Task: estimate the r²SCAN0 result for Ruddlesden-Popper Ba₃Zr₂S₇ (P4₂/mnm).
Answer: volume per atom 26.7 Å^3/atom
Measurements on it find a volume of 26.32 Å³/atom (153 K, diffraction).

Task: estimate the r²SCAN+D3 result for RbY(TeO3)2 (Pnma).
Answer: a 13.656 angstrom, unit cell dimension b 6.065 angstrom and c-axis length 8.460 angstrom
Measurements on it find a = 13.728, b = 6.041, c = 8.632 Å (298 K, diffraction, on the paper's own axes).

Task: estimate the PBE0 result for tetragonal ZrO₂ (zirconia) (P4₂/nmc).
Answer: a 3.590 angstrom and c-axis length 5.203 angstrom
In experiments on it, a = 5.11 Å (tetragonal, face-centred fluorite-type cell).

Task: estimate the r²SCAN with independent particles and G0W0's gap, at long wavelengths result for rock-salt barium oxide (geometry optimized with r2SCAN).
Answer: refraction index 1.88 and birefringence 0.000
When it is measured, the refractive index is 1.98 (rock-salt, at 589 nm).

Q: What does r²SCAN+D4 give for orthorhombic RbPSe₆ (Pca2₁)?
A: The formation energy from the elements is -0.41 eV/atom.

Q: What does vdW-DF2 give for rhombohedral CoTiO₃ (cobalt titanate) (R3̄)?
A: The volume per atom is 11.0 Å^3/atom.
As measured, CoTiO3 (R-3) has a volume of 10.27 Å³/atom (diffraction).

Q: What does B3LYP give for Ba2ZnWO6 (Fm-3m)?
A: The high-frequency relative permittivity is 4.28.

Q: What does revTPSS give for α-diniobium carbide (Pnma)?
A: The volume per atom is 13.9 Å^3/atom.

Q: What does QSGW give for trigonal SrCd₂Sb₂ (P3̄m1) (lattice parameters and atomic positions from r2SCAN+rVV10)?
A: The calculated lowest direct bandgap is 0.86 eV.

Q: What does r²SCAN+D3 give for B2 LaAg?
A: The a is 3.787 angstrom.
Measurements on it find a = 3.814 Å (CsCl type, polycrystal, 298 K, X-ray diffraction).

Task: estimate the LDA result for galenobismutite (PbBi₂S₄).
Answer: formation energy from the elements -0.46 eV/atom

Task: estimate the revPBE result for SrIn2As2 (P63/mmc).
Answer: a 4.339 angstrom and c-axis length 18.504 angstrom
Experiment gives SrIn2As2 (P63/mmc) a = 4.215, c = 18.067 Å (hexagonal).

Q: What does HSE give for NaBa4Sb3O12 (Im-3m)?
A: The static dielectric constant κ is 26.9.
Measurements on it find a static permittivity of 14.8 (cubic, at 1 MHz).

Q: What does PBE+D3 give for huntite-type gadolinium iron borate (remark: D3 may have made this false)?
A: The bulk modulus B_0 is 161 GPa.

Task: estimate the LC-ωPBE result for orthorhombic Ba₃Er₂P₄S₁₆ (Pbcn) (geometry optimized with r2SCAN) (remark: 4f levels left out).
Answer: calculated E_gap 8.53 eV

Task: estimate the HSEsol result for tetragonal YB₄ (yttrium tetraboride) (P4/mbm).
Answer: formation energy from the elements -0.66 eV/atom
As measured, it has a formation enthalpy of -261.7 kJ/mol (UB4 type, 298 K, reaction calorimetry with Pt).

Task: estimate the vdW-DF2 result for β-lithium gallate.
Answer: calculated E_gap 2.96 eV
As measured, it has a band gap of 5.2 eV.

Q: What does r²SCAN+rVV10 give for tetragonal Sr₂ZnSn₂OS₆ (P4̄2₁m)?
A: The volume per atom is 24.5 Å^3/atom.

Q: What does PBE+D3 give for α-manganese molybdate (remark: D3 may have made this false; in its own antiferromagnetic order)?
A: The magnetization M is 0.00 μ_B/atom.

Q: What does HSE give for monoclinic GaBr₃ (gallium tribromide) (P2₁/c)?
A: The calculated E_gap is 4.84 eV.

Task: estimate the optB86b-vdW result for B1 sodium iodide.
Answer: calculated E_gap 3.70 eV
Experiment gives it a band gap of 5.9 eV (at an uncertain temperature).

Q: What does HSEsol give for hexagonal Yb₂Ni₁₂P₇ (P6̄)?
A: The site-resolved spin magnetic moment of Ni is 0.26 μB.

Q: What does r²SCAN give for delafossite PdCrO₂?
A: The site-resolved spin magnetic moment of Cr is 2.34 μB.
Experimentally, PdCrO2 (R-3m) has an ordered moment of 2.2 μB (for Cr, at 2 K, by neutron diffraction, on a single crystal).

Q: What does PBE+U give for CdCl2-type cobalt chloride?
A: The high-frequency relative permittivity is 3.18.